First-principles data

According to PET-OMat-S (machine-learned potential), Li2SmNd [#225] (remark: without LO-TO splitting) has a highest zone-center phonon frequency of 301 cm⁻¹.
According to AM05, LaYN2 [#123] (remark: doubtful: differences from other cells or methods may come from unequal k-meshes, smearings or other settings; without LO-TO splitting) has a highest zone-center phonon frequency of 379 cm⁻¹.
According to SevenNet-0 (machine-learned potential), CuPtAsI [P3m1] (remark: without LO-TO splitting) has a highest zone-center phonon frequency of 206 cm⁻¹.
According to PET-OMat-S+D3(BJ) (machine-learned potential), ordered In0.5Ga0.5S [#187] (remark: without LO-TO splitting) has a highest zone-center phonon frequency of 330 cm⁻¹.
According to PET-MAD-S 1.6 (machine-learned potential), AgInTe2 [#115] (remark: without LO-TO splitting) has a highest zone-center phonon frequency of 172 cm⁻¹. Experimentally, AgInTe2 (I-42d) has a highest zone-centre phonon of 168 cm⁻¹ (far-infrared reflectivity).
At the SevenNet-0 (machine-learned potential) level, Pb2TiHfO6 [#25] (remark: without LO-TO splitting) shows a highest zone-center phonon frequency of 686 cm⁻¹.
According to LDA, t-Te (remark: without LO-TO splitting) has a highest zone-center phonon frequency of 125 cm⁻¹. Experimentally, it has a highest zone-centre phonon of 142 cm⁻¹ (crystalline tellurium, Raman scattering).
According to PBE+D3(BJ), CdI2-type PtSe2 (remark: without LO-TO splitting) has a highest zone-center phonon frequency of 217 cm⁻¹.
At the SevenNet-l3i5 (machine-learned potential) level, Ag3Cu9Sn4 [#6] (remark: without LO-TO splitting) shows a highest zone-center phonon frequency of 190 cm⁻¹.
According to PET-OMat-S (machine-learned potential), Heusler MnPd2Ge (remark: without LO-TO splitting) has a highest zone-center phonon frequency of 191 cm⁻¹.
At the r2SCAN level, HfSnSe4 [Imma] (on the lattice of HfSnS4) (remark: without LO-TO splitting) shows a highest zone-center phonon frequency of 250 cm⁻¹.
According to PBEsol, trigonal Mg3Sb2 (+1% (11-20) biaxial strain, out-of-plane dimension fixed) (remark: without LO-TO splitting) has a highest zone-center phonon frequency of 241 cm⁻¹.
At the PET-OMat-S (machine-learned potential) level, La3Au [#194] (remark: without LO-TO splitting) shows a highest zone-center phonon frequency of 106 cm⁻¹.
According to GFN1-xTB (tight binding), GeC [P63/mmc] (remark: doubtful: it relaxed to a cell whose proportions differ from the given one's by over 8%; without LO-TO splitting) has a highest zone-center phonon frequency of 808 cm⁻¹.
According to GFN1-xTB (tight binding), ordered GaP0.8As0.2 [#160] (remark: without LO-TO splitting) has a highest zone-center phonon frequency of 340 cm⁻¹.
At the SevenNet-0+D3(BJ) (machine-learned potential) level, Tl2Ga2Se3Te [#156] (remark: without LO-TO splitting) shows a highest zone-center phonon frequency of 211 cm⁻¹.
According to PBEsol, ordered Ge0.5Si0.5O2 [#18] (+1.2% (100) biaxial strain) (remark: without LO-TO splitting) has a highest zone-center phonon frequency of 822 cm⁻¹.
According to EAM (force field), Fe6PtNi5 [P4/mmm] (remark: without LO-TO splitting) has a highest zone-center phonon frequency of 298 cm⁻¹.
At the Stillinger-Weber (force field) level, zinc blende ZnS [#216] (+1% (001) biaxial strain, out-of-plane dimension fixed) (remark: without LO-TO splitting) shows a highest zone-center phonon frequency of 465 cm⁻¹. As measured, unstrained ZnS (F-43m) has a highest zone-centre phonon of 277.5 cm⁻¹ (16 K, Raman scattering).
According to PBE, MoAl2 [#123] (-1.5% (001) biaxial strain) (remark: without LO-TO splitting) has a highest zone-center phonon frequency of 389 cm⁻¹.
According to PBE, tetragonal zircon BiVO4 (uniaxially strained by +2.4% along [110]) (remark: without LO-TO splitting) has a highest zone-center phonon frequency of 835 cm⁻¹. In the lab, unstrained BiVO4 (I41/amd) shows a highest zone-centre phonon of 858 cm⁻¹ (Raman).
At the PBEsol level, Ca3AsSb [#221] (remark: without LO-TO splitting) shows a highest zone-center phonon frequency of 316 cm⁻¹.
At the PET-OMat-S+D3(BJ) (machine-learned potential) level, In4Se3S [P3m1] (remark: without LO-TO splitting) shows a highest zone-center phonon frequency of 256 cm⁻¹.
According to LDA, ordered GeS0.5Se0.5 [#123] (remark: without LO-TO splitting) has a highest zone-center phonon frequency of 137 cm⁻¹.
According to EAM (force field), TaW2Mo [#47] (remark: without LO-TO splitting) has a highest zone-center phonon frequency of 241 cm⁻¹.
At the PET-OMAD-S+D3(BJ) (machine-learned potential) level, SnGeSiN4 [#6] (remark: without LO-TO splitting) shows a highest zone-center phonon frequency of 935 cm⁻¹.
According to rigid-ion Morse (force field), ScZnAlO4 [#160] (-3% (0001) biaxial strain) (remark: without LO-TO splitting) has a highest zone-center phonon frequency of 828 cm⁻¹.
According to PET-OMat-S (machine-learned potential), HfGeSi2O8 [#47] (remark: without LO-TO splitting) has a highest zone-center phonon frequency of 916 cm⁻¹.
According to PBEsol, GeSi2 [I-4m2] (-1% biaxial strain in the (001) plane) (remark: without LO-TO splitting) has a highest zone-center phonon frequency of 484 cm⁻¹.
According to PBE, Sc2AlGa3N6 [#8] (remark: without LO-TO splitting) has a highest zone-center phonon frequency of 671 cm⁻¹.
At the r2SCAN level, chalcopyrite CdGeAs2 [I-42d] (+0.75% biaxial strain in the (001) plane) (remark: without LO-TO splitting) shows a highest zone-center phonon frequency of 260 cm⁻¹. In experiments on unstrained CdGeAs2 (I-42d), the highest zone-centre phonon is 273.7 cm⁻¹ (room-temperature micro-Raman).
At the r2SCAN level, ordered Mg0.5Zn0.5O [#166] (uniaxially strained by -0.75% along [0001]) (remark: without LO-TO splitting) shows a highest zone-center phonon frequency of 560 cm⁻¹.